According to r2SCAN+rVV10, the lithium barium lutetium silicide LiBa₂LuSi₂ (Pmc2₁) has a ΔEf of -0.5 eV/atom. According to r2SCAN+rVV10, the hafnium telluride Hf₂Te (C2/m) has a ΔEf of -0.5 eV/atom. According to DFT-r2SCAN, OsPS (P2₁/c) has a ΔEf of -0.6 eV/atom. According to r2SCAN+rVV10, paralaurionite (lead hydroxychloride) has a ΔEf of -1.3 eV/atom. Experiment gives Pb(OH)Cl (laurionite, Pnma) a formation enthalpy of -110.1 kcal/mol, or -1.194 eV/atom. According to DFT-r2SCAN, CaYOF₃ (R3m) has a ΔEf of -4.2 eV/atom. According to PBE0, the thallium copper gallium chloride TlCu₄Ga₃Cl₁₆ (C222) has a ΔEf of -1.0 eV/atom. At the DFT-r2SCAN level, Gd7Y3Pd6 (P-62m) shows a ΔEf of -0.6 eV/atom. At the DFT-PBE level, intermetallic Y₂Rh (I4/mcm) shows a ΔEf of -0.6 eV/atom. At the r2SCAN+rVV10 level, BaBiO2I (Cmcm) shows a ΔEf of -2.1 eV/atom. At the DFT-r2SCAN level, the lithium calcium hydride LiCaH₃ (R3̄c) shows a ΔEf of -0.6 eV/atom. At the r2SCAN+rVV10 level, the beryllium indium fluoride BeInF₅ (Pnma) shows a ΔEf of -3.1 eV/atom. According to DFT-r2SCAN, the lanthanum ruthenium boride La₂Ru₅B₄ (Fmmm) has a ΔEf of -0.5 eV/atom. At the DFT-r2SCAN level, LaCuAl3 (I4mm) shows a ΔEf of -0.5 eV/atom. At the DFT-r2SCAN level, Zn₂Sb₂O₇ (Fd3̄m) shows a ΔEf of -1.5 eV/atom. According to DFT-PBE, chalcostibite copper antimony disulfide has a ΔEf of -0.3 eV/atom. Experiment gives CuSbS2 (Pnma) a formation enthalpy of -126.9 kJ/mol, or -0.3288 eV/atom (powder, 298 K, EMF with a Cu+ solid electrolyte). According to DFT-r2SCAN, zircon-type LuPO4 (I41/amd) has a ΔEf of -3.3 eV/atom. Measurements on it find a formation enthalpy of -1956 kJ/mol (powder, 298.15 K, oxide-melt solution calorimetry).